| Formula | Symmetry | System | Functional | Remark | Result | experiment |
|---|---|---|---|---|---|---|
| MoSe2 | - | atomically thin sheet, on the lattice of MoS2 | HSE06 | - | electron affinity (EA) 3.64 eV | - |
| Ba2AlNbO6 | P4/mmm, no. 123 | on the lattice of Ba2FeNbO6 | HSEsol | - | calculated energy gap 1.66 eV | - |
| LaLuAl2O6 | I-42m | +1.5% biaxial strain in the (001) plane | PBE | doubtful | hole effective mass (harmonic mean over directions) 1.157 mₑ | - |
| NaLiB2O4 | C2, no. 5 | - | MACE-MPA-0 (machine-learned potential) | - | formation enthalpy -2.38 eV/atom | - |
| Li2AuGa | F-43m | at 5 GPa | PBE | - | mean atomic volume 14.3 Å³/atom | Li2AuGa (F-43m) at ambient pressure: volume = 14.81 Å³/atom (diffraction) |
| Mo4S6TeSe | - | atomically thin sheet, +1.5% biaxial strain in its plane | PBE | doubtful | electron affinity (EA) 4.56 eV | - |
| Ni3Cu3In2 | R-3m, no. 166 | - | LDA | doubtful: it includes the strain energy of another functional's geometry | formation enthalpy 0.02 eV/atom | - |
| KNaSe | P4/nmm, no. 129 | on the lattice of NaAgSe | PET-MAD-S 1.6+D3(BJ) (machine-learned potential) | - | elastic stiffness c11 79.87 GPa; elastic stiffness c12 65.49 GPa; elastic stiffness c13 64.29 GPa; elastic stiffness c33 73.99 GPa; elastic stiffness c44 -6.00 GPa | - |
| MoVTe4 | P-6m2, no. 187 | +1.5% biaxial strain in the (0001) plane | rev-vdW-DF2 | - | electronic DOS in a window of about ±0.2 eV centered on the Fermi energy 0.302 states/eV per atom; degree of spin polarisation around E_F -40.72 %; highest spin magnetic moment among all atomic sites 0.855 Bohr magnetons; strain energy 4.411 meV per atom; mean in-plane stress σ_∥ (positive = tensile) 1.836 GPa | - |
| Co2ZnC | Fm-3m, no. 225 | - | MACE-MPA-0 (machine-learned potential) | - | lowest Γ-point phonon frequency excluding acoustic modes (imaginary reported as negative) -386.3 1/cm | - |
| Ge2SiN4 | I-42d, no. 122 | +1.5% uniaxial strain along [100] | HSE06@PBE | - | calculated energy gap 3.73 eV | - |
| MgZn2O3 | P63mc | - | MACE-MPA-0+D3(BJ) (machine-learned potential) | - | mean atomic volume 12.1 Å³/atom | - |
| PbTiI6 | R3 | - | PBE+D3(BJ) | - | hole effective mass (harmonic mean over directions) 0.658 mₑ; Voigt–Reuss–Hill shear modulus 7.47 GPa; Hill-averaged Young's modulus 18.74 GPa; elastic stiffness c11 24.18 GPa; elastic stiffness c12 9.13 GPa | - |
| Pd4GeSi | P-6m2 | at 6 GPa | PBEsol | - | electronic DOS in a window of about ±0.2 eV centered on the Fermi energy 0.487 states/eV per atom | - |
| TlInClBr | P4mm, no. 99 | -1% uniaxial strain along [001] | PBE | - | calculated min. direct gap 1.731 eV | - |
| Li2FeNi3O8 | R-3m | +1.5% biaxial strain in the (0001) plane | LDA | - | magnetic moment 0.01 μ_B/atom | - |
| ordered InP0.25As0.75 | Cmm2, no. 35 | +3.6% biaxial strain in the (100) plane | PET-OMAD-S+D3(BJ) (machine-learned potential) | - | strain energy 23.30 meV per atom; mean in-plane stress σ_∥ (positive = tensile) 3.775 GPa | - |
| cubic Laves phase ZrCr2 | - | - | LDA | - | electronic DOS in a window of about ±0.2 eV centered on the Fermi energy 0.668 states/eV per atom | - |
| CdSnO2 | P4mm, no. 99 | at 4.5 GPa | r²SCAN+rVV10 | - | electron effective mass m* 0.33 mₑ | - |
| BN | P-6m2 | +1% biaxial strain in the (0001) plane | GFN1-xTB (tight binding) | - | mean atomic volume 9.4 Å³/atom | unstrained BN (F-43m): volume = 5.91 Å³/atom (diffraction) |
| CsRbPb2I6 | P4/mmm, no. 123 | - | HSE06@PBE | - | calculated energy gap 1.73 eV | - |
| LaTiAsO6 | P312, no. 149 | on the lattice of LaTiSbO6 | PBE | - | calculated min. direct gap 2.331 eV | - |
| YSc2In2N5 | R-3m | R-3m order with 25% unlike pairs | PBEsol | - | D_calc 6.434 g/cm³; mean NN distance 2.292 Å; lattice parameter along the a axis 3.294 Å; cell length c 78.83 Å | - |
| PbNbO3 | Pm-3m | - | PET-OMAD-S (machine-learned potential) | - | Voigt–Reuss–Hill shear modulus 57.15 GPa; Hill-averaged Young's modulus 154.8 GPa; elastic stiffness c11 334.3 GPa; elastic stiffness c12 98.07 GPa; elastic stiffness c44 33.49 GPa; polycrystalline Poisson's ratio ν (Hill average) 0.354 | - |
| Sr3CrN3 | P6_3/m, no. 176 | at 5 GPa | PBE | - | lattice parameter along the a axis 7.574 Å; cell length c 5.163 Å; D_calc 4.621 g/cm³; mean NN distance 2.109 Å | Sr3CrN3 (P63/m) at ambient pressure: a = 7.724, c = 5.249 Å (single crystal, single-crystal X-ray diffraction) |
| Cu2InGaO4 | P-3m1, no. 164 | - | B3LYP | - | calculated min. direct gap 3.338 eV | - |
| LaScB2O6 | R-3, no. 148 | - | PBEsol | - | mean atomic volume 11.7 Å³/atom | - |
| NbCr2MoN4 | Pmm2, no. 25 | - | SevenNet-0 (machine-learned potential) | - | formation enthalpy -0.47 eV/atom | - |
| In2Ga2AlAs5 | Imm2, no. 44 | +3.6% biaxial strain in the (001) plane, other dimensions held | PBEsol | - | strain energy 25.58 meV per atom; mean in-plane stress σ_∥ (positive = tensile) 4.293 GPa | - |
| ordered Mg0.5Zn0.5O | P3m1, no. 156 | - | GW (G0W0@PBE) | - | calculated energy gap 3.41 eV | Mg0.5Zn0.5O (alloy): band gap = 4.5 eV (film, metastable solid solution) |
| LaLuO3 | P3m1, no. 156 | at 16 GPa | PBE0@PBE | - | calculated energy gap 6.86 eV | LaLuO3 (perovskite, Pnma) at ambient pressure: optical gap = 5.6 eV |
| KAu3S2 | C2/m, no. 12 | - | PBE0@PBE | - | calculated energy gap 2.74 eV | - |